First-principles data

We ran MS2 on ThCr2Si2-type BaPd<sub>2</sub>As<sub>2</sub> (initialized in the I4/mmm phase) (remark: doubtful: it includes the strain energy of another functional's geometry) and found that its total energy with respect to the P4/mmm structure is 14.61 meV/atom.

When LiCuS (No. 216) (8 GPa) is calculated with r²SCAN+D3(BJ), the ε<sub>s</sub> is 9.

When Pt<sub>3</sub>Cd<sub>4</sub> (No. 12) is calculated with PET-OMat-S (machine-learned potential), the B<sub>0</sub> is 77 GPa.

We ran PET-MAD-S 1.6 (machine-learned potential) on GaAl<sub>2</sub>PAs<sub>2</sub> (No. 119) and found that its B<sub>0</sub> is 70 GPa.

We ran r2SCAN meta-GGA on silica (SiO<sub>2</sub>) (No. 40) and found that its calculated minimum direct band gap is 6.385 eV. As measured, SiO2 (P42/mnm) has an optical gap of 8.75 eV (single crystal, 290 K, optical absorption threshold).

We ran DFT-LDA on GaAlO<sub>3</sub> (No. 155) (sheared by +4.5% between the [11-20] and [1-100] axes) and found that its calculated band gap E<sub>g</sub> is 3.8 eV. Experiment gives GaAlO3 (alloy, R-3c) a band gap of 6.45 eV (film, XPS energy-loss onset).

When TiVO<sub>4</sub> (No. 65) (+2.4% biaxial (100) strain at constant perpendicular cell length) is calculated with DFT-LDA, the electronic density of states near the Fermi level (within about 0.2 eV) is 0.528 states/eV per atom, the spin polarization near E<sub>F</sub> is 98.79 % and the maximum local spin moment is 1.030 μB.

We ran r2SCAN meta-GGA on Au<sub>6</sub>GaSb (No. 25) and found that its electronic density of states near the Fermi level (within about 0.2 eV) is 0.293 states/eV per atom.

We ran revPBE on pyrite-type magnesium ditelluride (+0.75% (111) biaxial strain) and found that its calculated band gap E<sub>g</sub> is 1.2 eV.

We ran PBE+D3 on a 2D sheet of Cd<sub>2</sub>ZnCl<sub>6</sub> (in-plane ε<sub>xx</sub> = ε<sub>yy</sub> = +1.2%) and found that its CBM depth below vacuum is 4.0 eV.

When scandium tantalate (ScTaO<sub>4</sub>) (No. 115) is calculated with DFT (PBE), the mass density is 7.448 g/cc, the mean nearest-neighbour distance is 2.024 Å, the unit cell dimension a is 3.516 Å, the length of lattice vector c is 5.228 Å and the average of the 4 shortest interatomic distances from the Sc site is 2.062 Å.

When CuZn (No. 221) (in the AuZn lattice) is calculated with r2SCAN meta-GGA, the electronic density of states near the Fermi level (within about 0.2 eV) is 0.271 states/eV per atom and the average electron speed at the Fermi level is 12.97 10⁵ m/s.